{"formula": "Zn2GeO4", "sg": "I-42d", "case": "(110) surface, 7.6 Å film", "xc": "DFT (PBEsol)", "surface energy [J/m2]": 0.92}
{"formula": "C14 TaCo2", "sg": "P63/mmc", "case": "(10-10) surface, 8.1 Å film", "xc": "DFT (PBEsol)", "surface energy [J/m2]": 3.11}
{"formula": "dolomite-type BaB2TiO6", "sg": "#148", "case": "Sb-on-Ti substitution, 1 in 4", "xc": "AM05", "remark": "doubtful: it includes the strain energy of another functional's geometry", "substitution energy [eV]": 6.21}
{"formula": "CdHg2S3", "sg": "#156", "case": "Li-on-Cd substitution, 1 in 4", "xc": "DFT (PBE)", "calculated gap between filled and empty levels [eV]": 0.000, "calculated widest gap near the Fermi level [eV]": 0.221}
{"formula": "MnFeNi2", "sg": "Pmmm", "xc": "DFT (PBE)", "volume [Å³/atom]": 11.8}
{"formula": "Ni3Al2", "sg": "#123", "case": "Cu-on-Ni substitution (next to 4 Al and 10 Ni), 1 in 24", "xc": "DFT (PBEsol)", "density of states within about 0.4 eV of the Fermi level [states/eV per atom]": 0.628, "spin polarisation near the Fermi level [%]": -3.93, "largest spin moment on one atom [μB]": 0.108}
{"formula": "zirconium ditelluride (ZrTe2)", "sg": "#164", "xc": "optB88-vdW", "density of states within about 0.2 eV of the Fermi level [states/eV per atom]": 0.330, "mean Fermi velocity [10⁵ m/s]": 5.259}
{"formula": "BiTeI", "sg": "P3m1", "case": "sheet, 3 layers", "measured": "bulk BiTeI (P-3m1): band gap = 0.38 eV", "xc": "r²SCAN+D3(BJ)", "calculated smallest direct gap [eV]": 1.215}
{"formula": "zinc-blende ZnS", "sg": "F-43m", "measured": "longitudinal speed of sound = 5.51 km/s (β), transverse speed of sound = 2.56 km/s (sphalerite), Debye temperature = 339 K (calorimetric, low-temperature heat capacity)", "xc": "DFT (PBEsol)", "longitudinal speed of sound in a polycrystal [km/s]": 5.459, "transverse speed of sound in a polycrystal [km/s]": 2.861, "elastic Debye temperature [K]": 356.1}
{"formula": "TiNbSi2", "sg": "Cmmm", "case": "(010) surface, 9.0 Å film", "xc": "WC", "calculated band gap [eV]": 0.00}
{"formula": "2H-indium arsenide(11-20) surface", "case": "8.7 Å film", "measured": "InAs (wurtzite, P63mc): band gap = 0.48 eV (nanostructure, 10 K, polarized photocurrent spectroscopy)", "xc": "rev-vdW-DF2", "calculated smallest direct gap [eV]": 0.903}
{"formula": "K3GaP2(110) surface", "sg": "#15", "case": "14.6 Å film", "xc": "optB88-vdW", "remark": "doubtful: it includes the strain energy of another functional's geometry", "surface energy [J/m2]": 0.29}
{"formula": "B33 ZrNi(010) surface", "case": "4.9 Å film", "xc": "PET-OMAD-S (machine-learned potential)", "surface energy [J/m2]": 1.39}
{"formula": "3R-tungsten disulfide", "case": "two-dimensional structure, 1 layer", "measured": "WS2 (R3m): ionisation energy = 5.74 eV (film, 1 layer)", "xc": "DFT (PBE)", "ionization potential [eV]": 5.68}
{"formula": "TiSi", "sg": "Cmmm", "case": "(010) surface, 6.2 Å film", "xc": "DFT (PBEsol)", "mean distance to the nearest neighbour [Å]": 2.618, "distance between the film's outermost nuclei [Å]": 4.114, "shortest distance between two atoms [Å]": 2.617}
{"formula": "Ti2SnGeO8", "sg": "#2", "xc": "DFT (PBEsol)", "transverse speed of sound in a polycrystal [km/s]": 4.454, "elastic Debye temperature [K]": 673.4}
{"formula": "Mg6S2Se3Te", "sg": "Pm", "xc": "MACE-MPA-0 (machine-learned potential)", "elastic Debye temperature [K]": 267.8}
{"formula": "SnGeSi2O8", "sg": "#1", "case": "Al-on-Si substitution (site 2 of 2), 1 in 4", "xc": "DFT-LDA", "calculated widest gap near the Fermi level [eV]": 2.954, "calculated gap between filled and empty levels [eV]": 0.081}
{"formula": "TiPdSi2", "sg": "#11", "xc": "PET-OMat-S (machine-learned potential)", "lowest optical phonon at the zone centre (negative if imaginary) [cm⁻¹]": 81.99}
{"formula": "α-lithium oxide(111) surface", "case": "13.2 Å film", "xc": "HSE06@PBE", "electron affinity [eV]": 0.89}
{"formula": "HfZrNbN3", "sg": "#44", "xc": "MACE-MPA-0 (machine-learned potential)", "formation energy [eV/atom]": -1.52}
{"formula": "Cs2PdI6(100) surface", "sg": "#139", "case": "4.6 Å film", "xc": "r2SCAN meta-GGA", "mean distance to the nearest neighbour [Å]": 2.974, "distance between the film's outermost nuclei [Å]": 3.754, "shortest distance between two atoms [Å]": 2.668}
{"formula": "PdSeS(010) surface", "sg": "#29", "case": "17.1 Å film", "xc": "r2SCAN meta-GGA", "remark": "doubtful: it includes the strain energy of another functional's geometry", "surface energy [J/m2]": 0.60}
{"formula": "HfSnSe4", "sg": "#10", "xc": "PBE+D3(BJ)", "mean spacing of the layers [Å]": 6.021}